Computed values

AlFe₂GaRh₂Ti₂ (P4̄m2, No. 115) by r2SCAN → calculated bandgap 0.20 eV
CrGeMn₂S₆ (R3, No. 146), [0001] axis strained uniaxially by +3% by HISS → calculated bandgap 0.00 eV
Cu₃IrAl₈ intermetallic (Pm3̄m, No. 221) by PET-OMat-S (machine-learned potential) → formation energy -0.32 eV atom⁻¹
Fe₃Ni₇ intermetallic (C2/m, No. 12), under biaxial strain of +4.5% in the (001) plane by PET-OMat-S (machine-learned potential) → strain energy per atom 38.83 meV per atom, mean in-plane stress (negative in compression) 11.70 GPa
CoIn2SiO6 (R3) by CHGNet 0.3.0 (machine-learned potential) → lowest optical phonon frequency at Γ (imaginary shown as negative) 100.7 cm-1
As₄BIn₄Sb (R3m, No. 160) by MACE-MPA-0 (machine-learned potential) (remark: without LO-TO splitting) → ω_max(Γ) 460 cm-1
CdHgSTe (R3m, No. 160), under biaxial strain of -1% in the (0001) plane by Stillinger-Weber (force field) → strain energy per atom 1.643 meV per atom, mean in-plane stress (negative in compression) -0.901 GPa
Al5Ga3P4As4 (Cm) by r2SCAN+D4 → average volume per atom 21.9 Å^3/atom
AgCdS₄Sb (I4̄, No. 82) by PET-OMat-S+D3(BJ) (machine-learned potential) → average volume per atom 25.5 Å^3/atom
V3Cr3Ge2 (R32) by HSE06 → lowest optical phonon frequency at Γ (imaginary shown as negative) 150.4 cm-1
chromium vanadium niobium nitride (Cr₂VNb₂N₅) (P1, No. 1), ordered, space group P1 by MACE-MPA-0 (machine-learned potential) → bulk modulus 210 GPa
Al₅As₃B₃P₅ (R3m, No. 160) by PBEsol → formation energy -0.19 eV atom⁻¹
RhAl₂ intermetallic (Fm3̄m, No. 225) by HSE06 → calculated bandgap 0.00 eV
Ga5N2AsSb2 (I-4m2) by LDA → density of states within about 0.2 eV of the Fermi energy 0.147 states/eV per atom
Ti₇Mn₂ intermetallic (C2/m, No. 12), under biaxial strain of -1.6% in the (001) plane by vdW-DF-C09 → density of states within about 0.2 eV of the Fermi energy 1.052 states/eV per atom
NbMo2PtTe8 (P2/m) by r2SCAN+rVV10 → density of states within about 0.4 eV of the Fermi energy 0.674 states/eV per atom
Ga5C3N (P63mc) by PBEsol → average volume per atom 12.1 Å^3/atom
titanium aluminum nitride (Ti₃AlN₂) (P6₃/mmc, No. 194) by SevenNet-l3i5 (machine-learned potential) → formation energy -1.43 eV atom⁻¹
β-O₅V₂ by B3PW91 → calculated Eg^dir 3.437 eV; vs experiment: O5V2 (Pmmn): smallest direct gap 2.3 eV (powder, diffuse reflectance)
CGaNb₂ MAX phase by PBEsol → average volume per atom 14.2 Å^3/atom
NbZn₄ intermetallic (R3̄m, No. 166) by PET-OMat-S (machine-learned potential) → formation energy 0.06 eV atom⁻¹
LiNa₂SbSe₄ (I4̄, No. 82) by mBJ → strong-absorption edge at α = 10 × 10⁴ cm⁻¹ 2.741 eV, power reflection coefficient at 589 nm 17.22 %, 589 nm refractive index 2.418, k at 589 nm 0.000, 193 nm refractive index 1.278, k at 193 nm 0.411
DyRuNi intermetallic (Imma, No. 74), under biaxial strain of -3.6% in the (100) plane by PBEsol (remark: doubtful: the cells may be in different spin or electronic states, so their differences needn't come from the stated change) → density of states within about 0.2 eV of the Fermi energy 2.718 states/eV per atom, spin polarisation of the electronic states near the Fermi level -71.16 %, highest spin moment of any atom 4.722 μ_B, strain energy per atom 27.74 meV per atom
calcium manganese iodide (Ca₂MnI₆) (R3̄, No. 148) by rev-vdW-DF2 → formation energy -1.52 eV atom⁻¹